Computed values

| Formula | Symmetry | Case | expt. | Method | Band gap by HSE06 with 35% exact exchange [eV] |
|---|---|---|---|---|---|
| beta-MgAgSb | P4/nmm | share: 35 | MgAgSb (I-4c2): band gap 0.16 eV (estimate from experiment) | HSE06 with 35% exact exchange | 0.00 |